Simulation summary

r²SCAN+D4 gives a bismuth oxyselenide(101) slab (I4/mmm, tetragonal) (3.7 Å film) a calculated lowest direct bandgap of 2.329 eV.
LDA (VWN) predicts that alpha-GeSe (Pnma) has a calculated lowest direct bandgap of 0.770 eV. Experiment gives it a smallest direct gap of 1.15 eV (single crystal, room-temperature absorption).
PBE0@PBE gives the (010) surface of LiInSe2 (Pna21) (17.1 Å film) a calculated lowest direct bandgap of 3.258 eV. As measured, bulk LiInSe2 (orthorhombic, Pna21) has a band gap of 2.86 eV (direct).
HSE06 hybrid DFT gives the (11-20) surface of ScGaN2 (P3m1) (6.8 Å film) a calculated lowest direct bandgap of 3.028 eV.
optB86b-vdW gives ZnGeBr₆ (R3, rhombohedral) a calculated lowest direct bandgap of 1.398 eV.
HSE06@PBE gives a wurtzite magnesium telluride(101̄0) slab (11.9 Å film) a calculated lowest direct bandgap of 3.272 eV. When bulk MgTe (β, wurtzite, P63mc) is measured, the band gap is 3.49 eV (direct).
PBE+D3(BJ) predicts that In₂SeS (Cm, monoclinic) has a calculated lowest direct bandgap of 0.528 eV.
revPBE+D3(BJ) predicts that the (11-20) surface of Ca3SSe2 (P-6m2) (4.1 Å film) has a calculated lowest direct bandgap of 2.669 eV.
r²SCAN+D3(BJ) predicts that Sn₂SSe₂Te (Pm, monoclinic) (remark: doubtful: the gap is so narrow that the bands may be crossed or inverted) has a calculated lowest direct bandgap of 0.362 eV.
revPBE+D3(BJ) gives antifluorite sodium telluride a calculated lowest direct bandgap of 2.190 eV.
HSE06+D3(BJ)-ATM gives a layered perovskite LiLaTiO₄(100) slab (7.5 Å film) a calculated lowest direct bandgap of 4.545 eV.
HSE06@PBE predicts that a black zinc diphosphide(001) slab (3.7 Å film) has a calculated lowest direct bandgap of 1.490 eV. Experiment gives bulk ZnP2 (P21/c) a band gap of 1.6 eV (a direct gap, at an unstated temperature, from exciton absorption spectra).
HSE06@PBE predicts that CdMg₃O₄ (Cm, monoclinic) has a calculated lowest direct bandgap of 3.248 eV.
HSE06 hybrid DFT predicts that I-copper tungsten sulfide has a calculated lowest direct bandgap of 2.568 eV.
optB88-vdW gives an InAlSb₂(112̄0) slab (P3m1, trigonal) (4.5 Å film) a calculated lowest direct bandgap of 1.491 eV.
PBE+D3(BJ) predicts that a CdHg₄ZnSe₆(010) slab (Cm, monoclinic) (12.8 Å film) has a calculated lowest direct bandgap of 0.785 eV.
HSE06@PBE gives the (0001) surface of α-Ga2O3 (R-3c) (11.2 Å film) a calculated lowest direct bandgap of 4.580 eV. In the lab, bulk Ga2O3 (α (corundum), R-3c) shows a smallest direct gap of 5.3 eV.
PBE+D3(BJ) gives a (112̄0)-oriented film of GaAlSbBi (about 9 Å thick (on the ordered crystal's own axes), with P for the outermost Bi) a calculated lowest direct bandgap of 0.615 eV.
DFT (PBE) gives a wurtzite indium(III) antimonide(101̄0) slab (P6₃mc, hexagonal) (12.1 Å film) a calculated lowest direct bandgap of 0.499 eV. Experiment gives bulk InSb (zincblende, F-43m) a band gap of 0.17 eV (300 K).
HSE06@PBE gives the (0001) surface of In2S3 (R-3c) (11.7 Å film) a calculated lowest direct bandgap of 1.704 eV. In the lab, bulk In2S3 (β, I41/amd) shows a smallest direct gap of 2.03 eV (300 K, optical).
HSEsol predicts that a SnSiO₄(100) slab (I4̄, tetragonal) (7.9 Å film) has a calculated lowest direct bandgap of 4.847 eV.
HSE06@PBE predicts that CsRbI2 (R-3m) has a calculated lowest direct bandgap of 4.704 eV.
HSE03 gives the (110) surface of TiS2 (Pca21) (12.7 Å film) a calculated lowest direct bandgap of 1.238 eV.
DFT (PBEsol) predicts that CuTaO₃ (R3̄c, rhombohedral) has a calculated lowest direct bandgap of 0.793 eV. Experimentally, CuTaO3 (R-3c) has a band gap of 2.23 eV (powder, diffuse reflectance).
DFT (PBE) predicts that an Y₂Sc₂InN₅(110) slab (I4mm, tetragonal) (9.4 Å film) has a calculated lowest direct bandgap of 0.872 eV.
DFT (PBEsol) gives a cubic lanthanum trihydride(110) slab (5.8 Å film) a calculated lowest direct bandgap of 0.910 eV. In the lab, bulk LaH3 (Fm-3m) shows an optical gap of 1.87 eV.
HSE06 hybrid DFT predicts that the (110) surface of zinc-blende SiGe (F-43m) (11.9 Å film, hydrogen-capped) has a calculated lowest direct bandgap of 1.648 eV.
HSE06@PBE gives a KSbSe₂(001) slab (P2/c, monoclinic) (6.3 Å film) a calculated lowest direct bandgap of 1.719 eV.
DFT (PBE) gives the (111) surface of diamond-cubic Ge (Fd-3m) (9.9 Å film, hydrogen-capped) a calculated lowest direct bandgap of 0.296 eV.
DFT (PBEsol) predicts that Ba₂LaNbO₆ (C2/m, monoclinic) has a calculated lowest direct bandgap of 3.275 eV.
DFT-LDA gives beta-GaS (P63/mmc) a calculated lowest direct bandgap of 1.417 eV. As measured, it has a smallest direct gap of 3.05 eV.
HSE06 hybrid DFT gives the (11-20) surface of In3P2Sb (P3m1) (4.3 Å film) a calculated lowest direct bandgap of 2.406 eV.